| Crystal | Space group | System | Method | Volume [Å³ per atom] | measured |
|---|---|---|---|---|---|
| O<sub>4</sub>TaY | Cmc2<sub>1</sub> | -3% [001] uniaxial strain | PBEsol | 12.8 | unstrained O4TaY (P2/c): volume = 12.22 Å³/atom (diffraction) |
| CoRhSiTi | Cmmm | biaxial ε<sub>∥</sub> = -1%, (001) plane | PBEsol | 12.3 | - |
| PoS<sub>2</sub>Sn<sub>6</sub>Te<sub>3</sub> | C2/m | +2.25% [010] uniaxial strain | PET-MAD-S 1.6 (machine-learned potential) | 31.0 | - |
| ordered Ga<sub>0.2</sub>Al<sub>0.8</sub>N | I4/m | - | PBEsol | 8.5 | - |